Calculated properties

MgV2Br6 (space group C2/m) by r²SCAN+U+rVV10 shifted to the HSE06 gap → static refractive index n(0) 1.91, electronic dielectric constant 3.66, refractive index at 589 nm 1.95, optical birefringence (λ → ∞) 0.052, optical anisotropy Δn (589 nm) 0.059, constringence 34
Co3IrSb12 (space group R-3) by r²SCAN shifted to the HSE06 gap → static refractive index n(0) 4.68, electronic dielectric constant 21.9, refractive index at 589 nm 5.77, optical birefringence (λ → ∞) 0.077, optical anisotropy Δn (589 nm) 0.146, optical absorption edge at 1 μm⁻¹ (direct transitions only) 0.80 eV
AcPuPO2 (space group Cmcm) by r²SCAN shifted to the HSE06 gap → static refractive index n(0) 3.07, electronic dielectric constant 9.45, refractive index at 589 nm 3.02, optical birefringence (λ → ∞) 0.849, optical anisotropy Δn (589 nm) 0.306, optical absorption edge at 1 μm⁻¹ (direct transitions only) 0.85 eV
Bi3Se4Br (space group C2/m) by r²SCAN shifted to the HSE06 gap+SOC → static refractive index n(0) 3.65, electronic dielectric constant 13.3, refractive index at 589 nm 4.72, optical birefringence (λ → ∞) 0.561, optical anisotropy Δn (589 nm) 0.887, optical absorption edge at 1 μm⁻¹ (direct transitions only) 1.22 eV
AlPO4 (space group P21) by r²SCAN shifted to the HSE06 gap → static refractive index n(0) 1.44, electronic dielectric constant 2.08, refractive index at 589 nm 1.45, optical birefringence (λ → ∞) 0.004, optical anisotropy Δn (589 nm) 0.004, constringence 89; vs lab value: AlPO4 (P3221): electronic permittivity 2.32 (in the basal plane, optical value quoted from Weber's handbook); AlPO4 (berlinite, P3121): refractive index 1.524 (mean of ordinary and extraordinary indices, wavelength not clearly stated)
CuPdO2 (space group Pmna) by r²SCAN shifted to the HSE06 gap → static refractive index n(0) 2.69, electronic dielectric constant 7.21, refractive index at 589 nm 2.92, optical birefringence (λ → ∞) 0.256, optical anisotropy Δn (589 nm) 0.317, constringence 7.9
RbInSnAs2 (space group C2/m) by r²SCAN+rVV10 shifted to the HSE06 gap → static refractive index n(0) 4.01, electronic dielectric constant 16.0, refractive index at 589 nm 4.90, optical birefringence (λ → ∞) 1.781, optical anisotropy Δn (589 nm) 2.155, optical absorption edge at 1 μm⁻¹ (direct transitions only) 0.62 eV
Cs2UCl5F (space group Cm) by r²SCAN+U shifted to the HSE06 gap → static refractive index n(0) 1.64, electronic dielectric constant 2.69, refractive index at 589 nm 1.66, optical birefringence (λ → ∞) 0.018, optical anisotropy Δn (589 nm) 0.019, constringence 41
GeSeS (space group P21/c) by r²SCAN+rVV10 shifted to the HSE06 gap → static refractive index n(0) 2.46, electronic dielectric constant 6.07, refractive index at 589 nm 2.63, optical birefringence (λ → ∞) 0.133, optical anisotropy Δn (589 nm) 0.127, constringence 11
Rb2AgAsS4 (space group Fddd) by r²SCAN+rVV10 shifted to the HSE06 gap → static refractive index n(0) 2.03, electronic dielectric constant 4.11, refractive index at 589 nm 2.11, optical birefringence (λ → ∞) 0.119, optical anisotropy Δn (589 nm) 0.135, constringence 16
C10H8N8Pt (space group C2/c) by r²SCAN+rVV10 shifted to the HSE06 gap → static refractive index n(0) 2.02, electronic dielectric constant 4.09, refractive index at 589 nm 2.15, optical birefringence (λ → ∞) 0.598, optical anisotropy Δn (589 nm) 0.738, constringence 8.4
Bi5CuS8 (space group F-43m) by r²SCAN+rVV10 shifted to the HSE06 gap → static refractive index n(0) 3.29, electronic dielectric constant 10.8, refractive index at 589 nm 4.69, optical absorption edge at 1 μm⁻¹ (direct transitions only) 1.94 eV, computed absorption threshold measured from the band-gap energy 0.19 eV, optical absorption edge at 10 μm⁻¹ (direct transitions only) 2.12 eV
KMgP (space group P4/nmm) by r²SCAN shifted to the HSE06 gap → static refractive index n(0) 2.40, electronic dielectric constant 5.78, refractive index at 589 nm 2.64, optical birefringence (λ → ∞) 0.034, optical anisotropy Δn (589 nm) 0.054, optical absorption edge at 1 μm⁻¹ (direct transitions only) 2.58 eV
lizardite-1T (Mg3Si2O5(OH)4) by r²SCAN+rVV10 shifted to the HSE06 gap → static refractive index n(0) 1.54, electronic dielectric constant 2.38, refractive index at 589 nm 1.55, optical birefringence (λ → ∞) 0.029, optical anisotropy Δn (589 nm) 0.029, constringence 82; vs lab value: size of the birefringence 0.008 (lizardite, at 589 nm); Mg3Si2O5(OH)4 (antigorite): refractive index 1.56 (at 589 nm)
La2PoO2 (space group I4/mmm) by r²SCAN shifted to the HSE06 gap → static refractive index n(0) 2.60, electronic dielectric constant 6.77, refractive index at 589 nm 2.89, optical birefringence (λ → ∞) 0.191, optical anisotropy Δn (589 nm) 0.359, optical absorption edge at 1 μm⁻¹ (direct transitions only) 2.59 eV
EuBr2·H2O (space group Pnma) by r²SCAN shifted to the HSE06 gap → static refractive index n(0) 1.79, electronic dielectric constant 3.22, refractive index at 589 nm 1.83, optical birefringence (λ → ∞) 0.026, optical anisotropy Δn (589 nm) 0.032, constringence 32
(NH4)2HPO3·H2O (space group P21/c) by r²SCAN+rVV10 shifted to the HSE06 gap → static refractive index n(0) 1.49, electronic dielectric constant 2.22, refractive index at 589 nm 1.50, optical birefringence (λ → ∞) 0.014, optical anisotropy Δn (589 nm) 0.015, constringence 72
Na6FeBr6Cl2 (space group Fm-3m) by r²SCAN+U+rVV10 shifted to the HSE06 gap → static refractive index n(0) 1.71, electronic dielectric constant 2.92, refractive index at 589 nm 1.74, constringence 35, optical absorption edge at 1 μm⁻¹ (direct transitions only) 4.66 eV, computed absorption threshold measured from the band-gap energy 0.77 eV
Pb3SnTe4 (space group Pm-3m) by r²SCAN+rVV10 shifted to the HSE06 gap → static refractive index n(0) 5.15, electronic dielectric constant 26.5, refractive index at 589 nm 7.59, optical absorption edge at 1 μm⁻¹ (direct transitions only) 0.72 eV, computed absorption threshold measured from the band-gap energy 0.36 eV, optical absorption edge at 10 μm⁻¹ (direct transitions only) 1.39 eV; vs lab value: Sn0.25Pb0.75Te (alloy, Fm-3m): electronic permittivity 38 (film, 300 K, infrared reflectivity)
Cs2PbI2Br2 (space group I4/mmm) by r²SCAN shifted to the HSE06 gap+SOC → static refractive index n(0) 2.03, electronic dielectric constant 4.12, refractive index at 589 nm 2.16, optical birefringence (λ → ∞) 0.016, optical anisotropy Δn (589 nm) 0.078, optical absorption edge at 1 μm⁻¹ (direct transitions only) 1.80 eV
BaLa2H8 (space group Immm) by r²SCAN shifted to the HSE06 gap → static refractive index n(0) 2.38, electronic dielectric constant 5.66, refractive index at 589 nm 2.59, optical birefringence (λ → ∞) 0.083, optical anisotropy Δn (589 nm) 0.154, optical absorption edge at 1 μm⁻¹ (direct transitions only) 2.94 eV
Gd3CuO6 (space group P-1) by r²SCAN shifted to the HSE06 gap → static refractive index n(0) 2.24, electronic dielectric constant 5.03, refractive index at 589 nm 2.43, optical birefringence (λ → ∞) 0.393, optical anisotropy Δn (589 nm) 0.586, optical absorption edge at 1 μm⁻¹ (direct transitions only) 2.59 eV
CuRhS2 (space group R3m) by r²SCAN shifted to the HSE06 gap → static refractive index n(0) 3.91, electronic dielectric constant 15.3, refractive index at 589 nm 5.14, optical birefringence (λ → ∞) 0.187, optical anisotropy Δn (589 nm) 0.440, optical absorption edge at 1 μm⁻¹ (direct transitions only) 1.64 eV
AgCrS2 (space group R-3m) by r²SCAN shifted to the HSE06 gap → static refractive index n(0) 2.80, electronic dielectric constant 7.85, refractive index at 589 nm 3.15, optical birefringence (λ → ∞) 0.082, optical anisotropy Δn (589 nm) 0.045, optical absorption edge at 1 μm⁻¹ (direct transitions only) 2.52 eV
Rb3MgNi2F9 (space group P-3m1) by r²SCAN+U shifted to the HSE06 gap → static refractive index n(0) 1.52, electronic dielectric constant 2.30, refractive index at 589 nm 1.53, optical birefringence (λ → ∞) 0.000, optical anisotropy Δn (589 nm) 0.001, constringence 86
Ba3Bi2PuO9 (space group P-3m1) by r²SCAN shifted to the HSE06 gap → static refractive index n(0) 2.83, electronic dielectric constant 7.99, refractive index at 589 nm 2.68, optical birefringence (λ → ∞) 0.129, optical anisotropy Δn (589 nm) 0.300, optical absorption edge at 1 μm⁻¹ (direct transitions only) 1.03 eV
Sr2V2O7 (space group Cmc21) by r²SCAN shifted to the HSE06 gap → static refractive index n(0) 2.23, electronic dielectric constant 4.99, refractive index at 589 nm 2.35, optical birefringence (λ → ∞) 0.076, optical anisotropy Δn (589 nm) 0.127, constringence 13
CsHfSe2F (space group P21/m) by r²SCAN+rVV10 shifted to the HSE06 gap → static refractive index n(0) 2.28, electronic dielectric constant 5.19, refractive index at 589 nm 2.53, optical birefringence (λ → ∞) 0.500, optical anisotropy Δn (589 nm) 0.854, optical absorption edge at 1 μm⁻¹ (direct transitions only) 2.49 eV
CdTe (space group P6422) by r²SCAN+rVV10 shifted to the HSE06 gap → static refractive index n(0) 3.07, electronic dielectric constant 9.45, refractive index at 589 nm 3.51, optical birefringence (λ → ∞) 0.282, optical anisotropy Δn (589 nm) 0.304, optical absorption edge at 1 μm⁻¹ (direct transitions only) 1.28 eV; vs lab value: CdTe (F-43m): refractive index 2.74 (at 1550 nm); CdTe (zincblende, F-43m): electronic permittivity 7.18
VSb2Se4 (space group C2/m) by r²SCAN+rVV10 shifted to the HSE06 gap → static refractive index n(0) 3.28, electronic dielectric constant 10.8, refractive index at 589 nm 3.70, optical birefringence (λ → ∞) 0.373, optical anisotropy Δn (589 nm) 0.739, optical absorption edge at 1 μm⁻¹ (direct transitions only) 1.41 eV
Rb2PrCl5 (space group Pnma) by r²SCAN+rVV10 shifted to the HSE06 gap → static refractive index n(0) 1.72, electronic dielectric constant 2.94, refractive index at 589 nm 1.74, optical birefringence (λ → ∞) 0.010, optical anisotropy Δn (589 nm) 0.011, constringence 43
Rb3Sc2UTe6 (space group C2/m) by r²SCAN+rVV10 shifted to the HSE06 gap → static refractive index n(0) 2.59, electronic dielectric constant 6.69, refractive index at 589 nm 2.63, optical birefringence (λ → ∞) 0.317, optical anisotropy Δn (589 nm) 0.222, optical absorption edge at 1 μm⁻¹ (direct transitions only) 1.26 eV